First-principles data

formula & space group & system & functional & remark & result & measured \\
\hline
orthorhombic Sr$_{4}$AuAg$_{3}$ & Pmm2, #25 & - & HSE06 & - & computed bandgap 0.00 eV & - \\
C14H18Ag2Cl4N2 & C2/m & +3% biaxial strain in the (001) plane & r²SCAN+D3(BJ) & doubtful & harmonic mean of the directional hole effective masses 3.369 m₀ & - \\
rhombohedral Bi2Se3 & R-3m & +1.5% uniaxial strain along [1-100] & revM11 & - & computed smallest valence-to-conduction band gap at the same k-point 5.317 eV & unstrained Bi2Se3 (quintuple-layer structure, R-3m): band gap 0.3 eV (ARPES) \\
D022 ZrAl$_{3}$ & - & - & LDA & - & DOS within ~0.2 eV of E$_{F}$ 0.341 states/eV per atom; mean carrier speed at the Fermi energy 5.906 10⁵ m/s & - \\
monoclinic LiSeAsS & Cm, #8 & - & LDA & - & harmonic mean of the directional hole effective masses 0.194 m₀; optical transition energy (median) 1.017 eV & - \\
orthorhombic Hf$_{11}$Ru & Immm, #71 & on the lattice of Nb11Ru & r2SCAN & - & DOS within ~0.4 eV of E$_{F}$ 0.972 states/eV per atom & - \\
cubic Sr$_{2}$MnNbO$_{6}$ & Fm$\bar{3}$m, #225 & started as Fm-3m & AM05 & doubtful: it includes the strain energy of another functional's geometry & enthalpy of formation -2.60 eV per atom & - \\
rhombohedral LiSc$_{2}$BiO$_{6}$ & R3, #146 & R3 order with 25% unlike pairs & LDA & - & computed bandgap 2.19 eV & - \\
orthorhombic Pt$_{5}$TiGe$_{3}$ & Amm2, #38 & - & PET-OMat-S (machine-learned potential) & - & lowest ω$_{opt}$(Γ) (< 0 if imaginary) 48.66 cm^-1 & - \\
TlNbF8 & Amm2 & - & r2SCAN & doubtful: two programs disagree under PBEsol & extinction coefficient κ (λ = 193 nm) 0.747 & - \\
MnSnCl6 & P312 & on the lattice of MgSnCl6 & HSE06 & - & largest atomic spin magnetic moment 4.544 μ_B & - \\
Y3ZrAs4 & Cmmm & - & PBEsol & - & unit-cell parameter a 8.004 Å; b lattice parameter 11.29 Å; length of lattice vector c 3.985 Å; volumetric mass density 6.064 g/cm³; mean nearest-neighbor separation 2.793 Å & - \\
hexagonal Zr$_{6}$AlSi & P$\bar{6}$m2, #187 & - & HSE06 & - & DOS within ~0.2 eV of E$_{F}$ 0.437 states/eV per atom & - \\
Ni2Ge & P-62m & - & PET-OMat-S (machine-learned potential) & - & enthalpy of formation -0.30 eV per atom & Ni2Ge (Pnma): formation enthalpy -26.3 kcal/mol (298 K) \\
hexagonal Ti$_{6}$RuTeSe & P$\bar{6}$, #174 & - & PET-OMat-S (machine-learned potential) & - & cell volume per atom 17.1 Å³/atom & - \\
hexagonal Ta$_{3}$Ru$_{3}$GeSi$_{2}$ & P$\bar{6}$2m, #189 & on the lattice of Hf3Ru3GeSi2 & r2SCAN & - & DOS within ~0.2 eV of E$_{F}$ 0.952 states/eV per atom & - \\